Simulation summary

We ran PBE on ZrSn3S8 (R-3m) and found that its mean electron mass is 0.48 m_e.
When ferroelectric lithium metaniobate (R3c) ((0001)-plane biaxial strain: -0.75%) is calculated with RPBE, the hole mass (harmonic mean over directions) is 2.148 m_e, the energy relative to the unstrained cell is 0.960 meV/atom and the mean in-plane stress, positive in tension is -1.479 GPa.
When TaNbCN (P3m1) (uniaxially strained by -2.4% along [0001]) is calculated with SCAN, the density of states within about 0.2 eV of the Fermi level is 0.463 states/eV per atom and the mean Fermi velocity is 4.062 10⁵ m/s.
We ran SevenNet-l3i5 (machine-learned potential) on TiCu (P63/mmc) and found that its elastic constant C11 is 105.0 GPa, its elastic constant C12 is 121.9 GPa, its elastic constant C13 is 83.52 GPa, its elastic constant C33 is 160.8 GPa and its elastic constant C44 is 32.93 GPa.
We ran PBE on VW4Si10 (I4/mmm) (at 8 GPa) and found that its change in volume is -3.499 %.
When GeSi2N4 (Cc) (-3% uniaxial strain along [001]) is calculated with GLLB-SC, the theoretical smallest direct gap is 5.276 eV.
We ran HSE06+D3(BJ)-ATM on LaAsO4 (I41/amd) and found that its theoretical smallest direct gap is 6.084 eV.
We ran PBE+D3(BJ) on WNbS3Te (P3m1) and found that its volume is 19.4 Å³/atom.
We ran r2SCAN+D3(BJ)-ATM on rock-salt indium(II) selenide and found that its bulk modulus is 60 GPa. In the lab, it shows a bulk modulus of 51.2 GPa (rock-salt, high-pressure phase, equation of state extrapolated to zero pressure, powder XRD).
When tetragonal potassium metaniobate (uniaxially strained by +1% along [100]) is calculated with PBEsol, the volume is 12.9 Å³/atom. In the lab, unstrained KNbO3 (P4mm) shows a volume of 12.98 Å³/atom (diffraction).
When In2AlN3 (Immm) (on the lattice of Sc2AlN3) is calculated with r2SCAN, the mean electron mass is 0.20 m_e.
When 2H-copper aluminum dioxide (P63/mmc) ((0001)-plane biaxial strain: -1.2%) is calculated with rigid-ion Morse (force field) (remark: without LO-TO splitting), the top optical phonon is 991 cm-1. When unstrained CuAlO2 (delafossite, R-3m) is measured, the highest zone-centre phonon is 767 cm⁻¹ (powder, Raman spectroscopy).
When W2NbMoGe2Si6 (Pm) is calculated with r2SCAN+rVV10, the density of states within about 0.4 eV of the Fermi level is 0.214 states/eV per atom.
We ran PET-MAD-S 1.6 (machine-learned potential) on L10 TiGa ((001)-plane biaxial strain: -2.4%) and found that its lowest optical phonon at the zone centre (negative if imaginary) is 206.4 cm⁻¹.
We ran PBE+U on SrCaCr2O4 (I4/mmm) (remark: not the ground state) and found that its net moment is 1.00 μB/atom.
We ran PBE on GaAlN2 (P3m1) ((11-20)-plane biaxial strain: -0.8%) and found that its static permittivity is 9.6.